| Crystal | Space group | Case | Method | Remark | Result | observed |
|---|---|---|---|---|---|---|
| LiGeVO4 | Cmcm, No. 63 | - | PBE+U | - | volume 10.8 Å³ per atom | - |
| H2CdO2 | P-3m1, No. 164 | ε_biax = +0.5% in the (0001) plane | r2SCAN+D3(BJ) | - | volume 9.8 Å³ per atom | unstrained H2CdO2 (Cm): volume = 9.85 Å³/atom (diffraction) |
| InN (indium nitride) | F-43m, No. 216 | biaxially strained by -2.4% in the (001) plane, cell otherwise fixed | PET-MAD-S 1.6 (machine-learned potential) | - | energy relative to the unstrained cell 17.33 meV/atom; mean in-plane stress, positive in tension -7.824 GPa | - |
| BaSrHfZrO6 | P2/m, No. 10 | - | RPBE | - | volume 15.0 Å³ per atom | - |
| ZnSiN2 | P3m1, No. 156 | - | r2SCAN+D3(BJ) | - | electron effective mass 0.27 electron masses | - |
| Mo2SeS3 | - | ultrathin sheet, under an in-plane biaxial strain of +0.8% | DFT (PBEsol) | - | electron affinity 4.33 eV | - |
| TaNbO5 (tantalum niobium oxide) | Pmc21, No. 26 | ε_biax = +1.5% in the (010) plane | RPBE | - | calculated smallest direct gap 2.606 eV | - |
| monoclinic NaOH | P21/m, No. 11 | - | DFT (PBE) | - | electron effective mass 0.49 electron masses | - |
| matlockite PbFCl | - | ε_biax = +1.5% in the (001) plane | DFT (PBE) | - | calculated band gap 3.47 eV | unstrained PbFCl (P4/nmm): band gap = 5.2 eV (single crystal, reflection spectroscopy) |
| GaTaAs2Br2 | Pm, No. 6 | - | r2SCAN+rVV10 | doubtful | electron effective mass 1.26 electron masses | - |
| Si-II | - | +1.5% [110] uniaxial strain | MACE-MPA-0 (machine-learned potential) | - | volume 15.3 Å³ per atom | unstrained Si (Fd-3m): volume = 20.02 Å³/atom (298 K, diffraction) |
| Ga5Al3Se8 (gallium aluminum selenide) | P3m1, No. 156 | ε_biax = +1% in the (0001) plane | PET-OMat-S+D3(BJ) (machine-learned potential) | - | volume 24.8 Å³ per atom | - |